First-principles data

Al5BP6 (Cm, no. 8) by PBEsol -> static k value 11.0
AlBN2 (R3m, no. 160), at 5 gigapascals by PBEsol -> static k value 9.7
Mg3ZnO4 (Pm-3m) by PBE -> static k value 13.8
O3-type sodium cobalt oxide, at 15 gigapascals by PBE (remark: doubtful) -> static k value 9.8
zinc-blende ZnSe (F-43m), -0.75% biaxial strain in the (110) plane by PBEsol (remark: doubtful) -> static k value 10.2 [lab value: unstrained ZnSe (zincblende, F-43m): static permittivity 9.2]
magnesium oxide (MgO) (P63/mmc, no. 194) by PBEsol -> static k value 5.2 [lab value: MgO (Fm-3m): static permittivity 9.8 (bulk)]
chalcopyrite ZnSiAs2 (I-42d), -3% biaxial strain in the (001) plane by PBEsol (remark: doubtful) -> static k value 14.4
AlGa4InP6 (R3, no. 146), (0001) plane strained biaxially by +2% by r2SCAN+D3(BJ) -> static k value 11.4
rutile germanium dioxide (P42/mnm, no. 136), (001) in-plane biaxial strain of +3%, no out-of-plane cell relaxation by PBE (remark: doubtful) -> static k value 22.6 [lab value: unstrained GeO2 (P42/mnm): static permittivity 14.5 (single crystal, in the basal plane, infrared reflectance)]
HP3-silicon disulfide by PBE -> static k value 7.4
Ba2PCl (R-3m, no. 166) by LDA (remark: doubtful) -> static k value 17.5
Al4As3P (P-43m, no. 215) by PBE -> static k value 11.3
MoWS3Se (P3m1, no. 156) by PBE+D3(BJ) -> static k value 12.8
Rb4HCl3 (P4/mmm), -1.5% biaxial strain in the (100) plane by PBEsol -> static k value 9.0
Mg4SnSiO8 (P3m1) by PBEsol -> static k value 10.8
AuCu3OS (R3m) by PBE (remark: doubtful) -> static k value 9.4
calcium iodide (CaI2) (Pnnm, no. 58), uniaxial ε_[010] = +1.6%, ε_⊥ = 0 by r²SCAN -> static k value 7.3
AlGaMgSe4 (I-4, no. 82), at 4 gigapascals by r2SCAN+D4 -> static k value 8.0
rutile-type calcium bromide, uniaxial strain ∥ [110]: +1% by PBEsol -> static k value 7.7
Ta2LiNaO6 (R3, no. 146) by PBEsol -> static k value 48.5
strontium fluoride (SrF2) (Pnma, no. 62) by PBE -> static k value 11.9 [lab value: SrF2 (Fm-3m): static permittivity 6.5 (300 K, 500 Hz to 100 GHz)]
SnGe2Si3N8 (Pm, no. 6) by r²SCAN -> static k value 10.0
GeSi5N8 (Pm, no. 6), (100) plane strained biaxially by -1.2% by r²SCAN -> static k value 7.9
TiZrBa2O6 (I4mm, no. 107), at the lattice parameters of Pb2ZrTiO6 by LDA -> static k value 133.0
perovskite barium stannate by PBE (remark: doubtful) -> static k value 22.7 [lab value: static permittivity 18 (perovskite, 298 K)]
LiC (Immm, no. 71), (010) plane strained biaxially by +2% by PBEsol -> static k value 6.4
TiSiC2 (R3m, no. 160), at the lattice parameters of ZrSiC2 by PBEsol (remark: doubtful) -> static k value 21.8
KO3Br (R3m), +2.4% uniaxial strain along [1-100] by PBE -> static k value 7.1 [lab value: unstrained KO3Br (R3m): static permittivity 7.3 (298 K, at 2 MHz)]
YInN2 (R-3m) by PBEsol -> static k value 36.3
strontium magnesium tungstate (Sr2MgWO6) (I4/m, no. 87) by PBE -> static k value 23.3
zircon-type scandium phosphate, (001) plane strained biaxially by -1% by PBE -> static k value 12.1
AlGaInP3 (Imm2, no. 44) by PBE -> static k value 12.7